Calculations on Th2C [Fd-3m] with r2SCAN yield a ΔE$_{f}$ of -0.25 eV per atom. With r²SCAN+rVV10, we obtain for Na4RhH4 [I4/m] a ΔE$_{f}$ of -0.25 eV per atom. Calculations on rhombohedral MgO$_{4}$Sc$_{2}$ [R3m] with r2SCAN yield a ΔE$_{f}$ of -3.54 eV per atom. Calculations on BaCeO3 [Pnma] with r2SCAN yield a ΔE$_{f}$ of -3.43 eV per atom. In the lab, it shows a formation enthalpy of -1690 kJ/mol (298.15 K, solution calorimetry in HCl + KI). With r2SCAN, we obtain for wurtzite AlP [P6$_{3}$mc] a ΔE$_{f}$ of -0.74 eV per atom. When AlP (zinc blende, F-43m) is measured, the formation enthalpy is -167 kJ/mol, or -0.865 eV/atom (298 K). Calculations on tetragonal SbTe$_{4}$Y [P4mm] with r²SCAN+D4 yield a ΔE$_{f}$ of -0.71 eV per atom. Calculations on orthorhombic Ca$_{2}$H$_{12}$Na$_{2}$Rh$_{3}$ [Fmmm] with r2SCAN yield a ΔE$_{f}$ of -0.53 eV per atom. With r2SCAN, we obtain for orthorhombic Hg$_{2}$InMg$_{3}$ [Pmma] a ΔE$_{f}$ of -0.19 eV per atom. Calculations on rhombohedral RbScSe$_{2}$ [R$\bar{3}$m] with r2SCAN yield a ΔE$_{f}$ of -1.85 eV per atom. With r2SCAN, we obtain for monoclinic Er$_{2}$OS$_{2}$ [P2$_{1}$/c] a ΔE$_{f}$ of -2.98 eV per atom. Calculations on orthorhombic AsSiTe$_{2}$Zr$_{2}$ [Pccm] with r²SCAN+rVV10 yield a ΔE$_{f}$ of -0.97 eV per atom. Calculations on orthorhombic BrFSn [Aem2] with r2SCAN yield a ΔE$_{f}$ of -1.62 eV per atom. Calculations on orthorhombic ILuSe [Pmmn] with r²SCAN+D4 yield a ΔE$_{f}$ of -1.87 eV per atom. With r²SCAN+rVV10, we obtain for Heusler BiPd$_{2}$Y a ΔE$_{f}$ of -0.78 eV per atom. Calculations on tetragonal PoSn$_{2}$Te [P4/mmm] with r2SCAN yield a ΔE$_{f}$ of -0.19 eV per atom. Calculations on Ca2OsH6 [P-3m1] with r2SCAN yield a ΔE$_{f}$ of -0.56 eV per atom. With r2SCAN, we obtain for Ba2LaNi [P-3m1] a ΔE$_{f}$ of -0.09 eV per atom. With r²SCAN+rVV10, we obtain for cubic PbSe$_{4}$Sr$_{3}$ [Pm$\bar{3}$m] a ΔE$_{f}$ of -1.96 eV per atom. With optB86b-vdW, we obtain for trigonal As$_{2}$Ga$_{2}$MgS$_{2}$Se$_{2}$ [P$\bar{3}$m1] a ΔE$_{f}$ of -0.69 eV per atom. Calculations on Rb7Au3W2O8 [P-3m1] with r²SCAN+rVV10 yield a ΔE$_{f}$ of -1.67 eV per atom. Calculations on hexagonal BiYb$_{2}$ [P6$_{3}$/mmc] with r2SCAN yield a ΔE$_{f}$ of -0.70 eV per atom. Calculations on hexagonal Rh$_{6}$Si$_{4}$Zr [P$\bar{6}$m2] with r2SCAN yield a ΔE$_{f}$ of -0.97 eV per atom. Calculations on tetragonal SbSr$_{2}$ [I4/mmm] with rev-vdW-DF2 yield a ΔE$_{f}$ of -0.92 eV per atom. Calculations on YCuAl3 [I4mm] with r2SCAN yield a ΔE$_{f}$ of -0.49 eV per atom.